- Mo₃NbTa (R3m, rhombohedral): r2SCAN meta-GGA mean density of states in a window of roughly ±0.2 eV centred on E_F 0.482 states/eV per atom, free-carrier plasma energy averaged over all directions 6.352 eV, in-plane Drude plasma frequency 6.646 eV, intraband plasma energy for polarisation parallel to the c axis 5.717 eV, orientationally averaged ρλ figure of merit 9.489 10⁻¹⁶ Ω m², ab-plane ρ × λ 8.695 10⁻¹⁶ Ω m²
- Ti₃V (Cmcm, orthorhombic): PET-OMAD-S (machine-learned potential) average volume per atom 15.7 Å³/atom
- Ba3Sr3AsP2Br3 (Cm): PBEsol+D3(BJ) formation energy -1.88 eV/atom
- GeIr (P2₁3, cubic): r2SCAN meta-GGA formation energy -0.13 eV/atom; vs experimental value: GeIr (Pnma): formation enthalpy -66.21 kJ/mol (direct synthesis calorimetry)
- Cu₃Ti (Pm3̄m, cubic), on the lattice of TiPd3: MS1 mean density of states in a window of roughly ±0.2 eV centred on E_F 1.101 states/eV per atom, average v_F 3.072 10⁵ m/s, spin polarization near the Fermi level 44.90 %, maximum local spin moment 1.101 μ_B
- Co₄P₄S₃Se (R3, rhombohedral): GGA-PBEsol formation energy -0.66 eV/atom
- MgHg2S3 (Cmc21): GGA-PBEsol lowest ω_opt(Γ) (< 0 if imaginary) 26.96 cm-1
- O₈Pb₃Zr (C222, orthorhombic): AM05 (remark: doubtful: it includes the strain energy of another functional's geometry) formation energy referenced to the I41/amd phases of PbO₂ and ZrO₂ 17.44 meV per atom
- TiMn2Ga (Fm-3m), +2.4% biaxial strain in the (001) plane: GGA-PBEsol (remark: doubtful; without LO-TO splitting) highest Γ-point phonon frequency 285 cm-1
- BrF₄I₃Rb₄ (Amm2, orthorhombic), +1.5% uniaxial strain along [001]: HSE06 hybrid DFT calculated band gap 2.54 eV
- Ca₄O₅Pb (I4/m, tetragonal): SevenNet-l3i5 (machine-learned potential) lowest ω_opt(Γ) (< 0 if imaginary) -129.1 cm-1
- vacancy-ordered double perovskite Cs₂HfI₆: HSE06 hybrid DFT average volume per atom 47.1 Å³/atom; vs experimental value: volume 43.46 Å³/atom (diffraction)
- CHf₂In MAX phase: DFT-LDA mean density of states in a window of roughly ±0.2 eV centred on E_F 0.254 states/eV per atom
- Hf₂MoN₃ (Immm, orthorhombic): PET-OMAD-S (machine-learned potential) K_0 254 GPa
- AsPdRh (F4̄3m, cubic): HSEsol+SOC mean density of states in a window of roughly ±0.2 eV centred on E_F 0.398 states/eV per atom, average v_F 5.671 10⁵ m/s
- AgAlSe2 (P3m1), +1% uniaxial strain along [1-100]: HSE06 hybrid DFT calculated band gap 1.87 eV; vs experimental value: unstrained AgAlSe2 (I-42d): band gap 2.5 eV